La2NiVO6 in P4/mmm was studied in PET-OMat-S (machine-learned potential), where its c44 equals 14.85 GPa and its ν (Hill average) equals 0.376.
Within PBE, Pb2TiTaO6 in P4/mmm is found to have a heat of formation of -2.22 eV/atom.
Within r²SCAN+D3(BJ), S in P3221 (remark: without LO-TO splitting) is found to have a highest-frequency Γ mode without LO–TO splitting of 509 cm^-1. In experiments on S (Fddd), the highest zone-centre phonon is 477 cm⁻¹ (the highest of the modes with A_g symmetry, below 20 K, by vibrational spectroscopy).
Within PET-MAD-S 1.6 (machine-learned potential), TaNbN2 in P3m1 is found to have a heat of formation of -0.93 eV/atom.
Within PET-OMat-S (machine-learned potential), Zr2NbCN2 in I4mm is found to have a heat of formation of -1.28 eV/atom.
Within PET-OMat-S (machine-learned potential), MgAl in R-3m is found to have a cell volume per atom of 19.4 Å^3/atom.
Within PET-OMAD-S+D3(BJ) (machine-learned potential), Ga3AlN4 in P3m1 is found to have a c44 of 88.37 GPa, a ν (Hill average) of 0.272, a theoretical Vickers hardness (H_v, empirical model) of 15.64 GPa, an isotropic aggregate V_P of 7.734 km s⁻¹, a transverse sound velocity v_t of the polycrystalline aggregate of 4.327 km s⁻¹ and an elastic-constant Debye temperature T_D of 645.5 K.
fluorite-type LaH2 in Fm-3m was studied in PET-OMat-S (machine-learned potential), where its isotropic aggregate V_P equals 4.466 km s⁻¹, its transverse sound velocity v_t of the polycrystalline aggregate equals 2.460 km s⁻¹ and its elastic-constant Debye temperature T_D equals 330.6 K. In experiments on it, the Debye temperature is 348 K (calorimetric, low-temperature heat capacity).